Simulation summary

Task: estimate the GGA-PBE result for the (11-20) facet of trigonal In3PAsSb (P3m1) (6.6 Å thin film).
Answer: mean distance to the nearest neighbour 2.654 Å, distance between the film's outermost nuclei 5.327 Å and shortest distance between two atoms 2.546 Å

Q: What does GGA-PBE give for a neutral gallium vacancy (VGa) in rhombohedral ordered Sc0.8Ga0.2N (R-3m) (40-atom supercell) (remark: doubtful: the moment doesn't fit the electron count, so bands are partly filled on this k-mesh)?
A: The theoretical widest gap near the Fermi level is 0.524 eV and the theoretical gap between filled and empty levels is 0.000 eV.

Task: estimate the GGA-PBE result for a gold atom occupying a lead lattice site (AuPb) (next to 6 S) in rhombohedral ordered PbS0.75Se0.25 (R-3m) (x_Au = 6.25%).
Answer: theoretical widest gap near the Fermi level 0.383 eV and theoretical gap between filled and empty levels 0.000 eV

Task: estimate the PW91 result for monoclinic Si2GeO6 (C2) (remark: doubtful: it includes the strain energy of another functional's geometry).
Answer: energy of mixing from SiO2 and GeO2 in the P3221 structure 13.51 meV/atom

Task: estimate the r²SCAN result for a neutral gallium vacancy (VGa) in rhombohedral In2GaAlO6 (indium gallium aluminum oxide) (R3) (40-atom supercell).
Answer: theoretical widest gap near the Fermi level 2.211 eV and theoretical gap between filled and empty levels 0.000 eV

Q: What does GGA-PBE give for triclinic Zn4SiGe3N8 (P1)?
A: The volume is 12.0 Å³/atom.

Task: estimate the r2SCAN+D3(BJ) result for HfPt2S6 (P-31m).
Answer: volume 20.7 Å³/atom

Q: What does PBE+D3(BJ) give for a nanosheet of monoclinic VSnS2Se2 (Pm) (2L) (remark: doubtful)?
A: The largest spin moment on one atom is 0.925 μB.

Q: What does RPBE+SOC give for a nanosheet of orthorhombic tin selenide (Pnma) (2L)?
A: The electron affinity is 3.39 eV.
In the lab, SnSe (orthorhombic (GeS-type, Pnma)) shows an electron affinity of 4.03 eV ((100) face, photoemission plus optical absorption).

Q: What does GGA-PBE give for Ga2AlInO6 (R3)?
A: The shear modulus (Hill average) is 85.82 GPa, the Young's modulus (Hill average) is 223.0 GPa, the highest zone-centre vibration of the computed cell is 644.7 cm⁻¹, the energy of mixing from GaAlO3 and GaInO3 in the R-3 structure is 28.96 meV/atom, the Poisson's ratio (Hill average) is 0.299 and the longitudinal speed of sound in a polycrystal is 7.061 km/s.

Q: What does GGA-PBE give for a silicon atom occupying an arsenic lattice site (SiAs) in rhombohedral GaAlAsSb (R3m) (on 1 of 7 sublattice sites) (remark: doubtful: it includes the strain energy of another functional's geometry)?
A: The substitution energy is 1.27 eV.

Q: What does MACE-MPA-0+D3(BJ) (machine-learned potential) give for monoclinic ScAlTaNbO8 (Cm)?
A: The bulk modulus is 167 GPa.

Task: estimate the rev-vdW-DF2 result for a nanosheet of orthorhombic Sn2SbS2I3 (Cmc21) (2L).
Answer: mean distance to the nearest neighbour 2.766 Å, height between the outermost atoms 14.08 Å and mean spacing of the layers 7.332 Å

Task: estimate the LDA result for a sheet of SiAs.
Answer: ionization energy 5.46 eV

Q: What does GGA-PBEsol give for the (100) surface of Al5P3As2 (Imm2) (7.9 Å film)?
A: The electron affinity is 4.39 eV.

Task: estimate the LDA result for the (11-20) facet of rhombohedral IGZO (R3m) (6.7 Å thin film).
Answer: electron affinity 5.17 eV

Q: What does AM05 give for the (110) facet of tetragonal intermetallic WNi (P4/mmm) (9.3 Å thin film)?
A: The density of states within about 0.2 eV of the Fermi level is 0.936 states/eV per atom.

Q: What does r2SCAN+D3(BJ) give for a neutral tellurium vacancy (VTe) (next to 3 Bi and 3 Sb) in a sheet of BiSbTe3 (35-atom supercell)?
A: The ionization energy is 4.94 eV.

Q: What does GGA-PBEsol give for the (100) facet of monoclinic intermetallic AuCuAl2 (P21/m) (18.6 Å thin film)?
A: The density of states within about 0.2 eV of the Fermi level is 0.250 states/eV per atom.

Task: estimate the r²SCAN result for a neutral antimony vacancy (VSb) in stibiocolumbite (SbNbO4) (48-atom supercell).
Answer: theoretical widest gap near the Fermi level 1.789 eV and theoretical gap between filled and empty levels 0.000 eV
In the lab, undoped SbNbO4 (Pna21) shows a band gap of 3.12 eV (powder).

Q: What does HSE06@PBE give for the (10-10) facet of wurtzite aluminum nitride (P63mc) (13.6 Å thin film)?
A: The theoretical smallest direct gap is 4.029 eV.
When bulk AlN (P63mc) is measured, the band gap is 6.28 eV.

Task: estimate the CHGNet 0.3.0 (machine-learned potential) result for tetragonal ordered Al0.5In0.5P (P-4m2).
Answer: elastic Debye temperature 178.4 K

Task: estimate the r²SCAN result for the (11-20) facet of AlB2-type chromium diboride (7.4 Å thin film).
Answer: density of states within about 0.2 eV of the Fermi level 0.457 states/eV per atom, spin polarisation near the Fermi level 41.55 % and largest spin moment on one atom 1.680 μB

Task: estimate the LDA result for a nanosheet of α-germanium selenide (Pnma) (3L).
Answer: ionization energy 4.76 eV
Experimentally, GeSe (orthorhombic (GeS-type, Pnma)) has an ionisation energy of 5.47 eV (photoemission).